DFT results

Task: estimate the DFT-LDA result for HfO2 (space group C2/m).
Answer: V/N 14.0 Å3/atom
When HfO2 (P21/c) is measured, the volume is 11.53 Å³/atom (diffraction).